DFT results

crystal	space group	system	measured	theory	remark	result
tetragonal CaZn5B2N6	I4/mmm, no. 139	-	-	MACE-MPA-0 (machine-learned potential)	-	maximum phonon frequency at Γ (simulation cell) 1706 cm^-1
(010)-oriented orthorhombic TiVSi4 surface	Amm2, no. 38	3.5 Å film	-	GGA-PBE	-	avg. NN distance rNN 2.450 angstrom; height difference between the highest and lowest nuclei in the film 2.993 angstrom; closest atom–atom distance 2.367 angstrom
(11-20)-oriented hexagonal InN surface	-	5.3 Å film	-	MACE-MPA-0 (machine-learned potential)	-	E_surf 1.38 J m-2
orthorhombic MnFeNi2	Pmmm, no. 47	substitutional titanium on the manganese site, 1 in 8	-	GGA-PBEsol	-	near-Fermi-level density of states (DOS, window half-width ≈ 0.4 eV) 0.967 states/eV per atom; electron spin polarization in an energy window around EF -3.04 %; total spin magnetic moment of the cell 3.453 Bohr magnetons; maximum local spin moment 2.732 Bohr magnetons
ordered GaSe0.5S0.5	-	isolated sheet	-	GGA-PBEsol	doubtful	VBM depth below vacuum 5.93 eV
tetragonal ordered Mg0.5Zn0.5O	P4/mmm, no. 123	-	Mg0.5Zn0.5O (alloy, P63mc): band gap = 4.5 eV (film)	GGA-PBE	-	calculated band-gap energy 1.43 eV
Mg2ZnSi3N6	P31m	-	-	HSE06+D3(BJ)	-	calculated band-gap energy 2.46 eV
trigonal Sn5SiC6	P31m, no. 157	substitutional phosphorus on the carbon site (site 3 of 3), 1 in 18	-	r²SCAN	-	substitutional energy 1.31 eV
wurtzite MgTe	P63mc	(11-20) surface, 9.1 Å film	-	LDA	doubtful: it includes the strain energy of another functional's geometry	E_surf 0.42 J m-2
tetragonal Nb4SiCN2	I4/mmm, no. 139	-	-	revPBE	-	calculated band-gap energy 0.00 eV
(111)-oriented L12 Pd3Fe surface	Pm-3m, no. 221	4.4 Å film	-	GGA-PBEsol	-	near-Fermi-level density of states (DOS, window half-width ≈ 0.2 eV) 1.017 states/eV per atom; electron spin polarization in an energy window around EF -54.97 %; maximum local spin moment 3.233 Bohr magnetons
CuNiRh4S8	F-43m	-	-	GGA-PBE	-	V/N 16.8 A^3/atom
tetragonal ordered Hf0.5Zr0.5Ge0.5Si0.5O4	I-4, no. 82	-	-	PW91	doubtful: it includes the strain energy of another functional's geometry	formation energy -2.92 eV atom⁻¹
rhombohedral TiBiRu2O6	R3, no. 146	-	-	r²SCAN	-	density 7.809 g/cm^3; avg. NN distance rNN 2.017 angstrom; length of lattice vector a 5.220 angstrom; lattice constant c 15.00 angstrom; mean bond length at the Bi site for 6-fold coordination 2.399 angstrom; mean bond length at the Ti site for 6-fold coordination 2.000 angstrom
(010)-oriented orthorhombic ordered W0.2Mo0.8 surface	Fmmm, no. 69	6.7 Å film	-	MACE-MPA-0 (machine-learned potential)	-	E_surf 2.91 J m-2
Pt	-	(111)-cut slab, about 12 Å thick, with Cu for the outermost Pt	-	GGA-PBE	-	work function Φ 4.64 eV
orthorhombic FeNbO4	F222, no. 22	substitutional magnesium on the iron site, 1 in 6	-	PBE+U	-	total spin magnetic moment of the cell 4 Bohr magnetons; maximum local spin moment 4.142 Bohr magnetons
rhombohedral PtAu	R-3m, no. 166	neutral vacancy on the platinum sublattice, 32-atom cell, Au-rich	-	r²SCAN	-	formation energy 1.28 eV
(10-10)-oriented alpha-Hf surface	-	13.7 Å film	-	GGA-PBE	-	near-Fermi-level density of states (DOS, window half-width ≈ 0.2 eV) 1.165 states/eV per atom
Th3Au4	R-3	neutral Au interstitial, 28-atom cell	-	r²SCAN	-	near-Fermi-level density of states (DOS, window half-width ≈ 0.4 eV) 0.765 states/eV per atom
(110)-oriented tetragonal Mn2CoPd surface	P4/mmm, no. 123	4.1 Å film	-	GGA-PBEsol	-	E_surf 2.13 J m-2
(11-20)-oriented trigonal GaAl2Sb3 surface	P3m1, no. 156	4.4 Å film	-	PBE0@PBE	-	VBM depth below vacuum 5.71 eV
rhombohedral CoPd	R-3m, no. 166	-	CoPd (phase not stated): saturation moment per atom = 1.16 μB	GGA-PBEsol	-	magnetization M 1.08 μ_B/atom
rhombohedral ScSbSe2Te	R3m, no. 160	isolated sheet, 1 layer	-	PET-OMat-S+D3(BJ) (machine-learned potential)	-	formation energy -0.77 eV atom⁻¹